Relaxed structures from a DFT study of InP (F-43m) with Hg on 6.25% of the In sites (1.2×10²¹ cm⁻³); periodic array of neutral dopants, at the undoped r2SCAN+rVV10 lattice

They can include metastable forms, forms that only their symmetry keeps from distorting, and reference structures, such as a clean host or a free molecule. Many lattices were held, and may come from another functional.

A doped cell (HgIn15P16), relaxed in r2SCAN on the undoped crystal's lattice:
{"group": "I-43m", "cell": {"a": 11.771}, "sites": [["Hg", "2a", 0, 0, 0], ["In", "6b", 0, 0, 0.5], ["In", "24g", 0.0014, 0.2494, 0.2494], ["P", "8c", 0.1248, 0.1248, 0.1248], ["P", "24g", 0.1247, 0.1247, 0.6255]]}
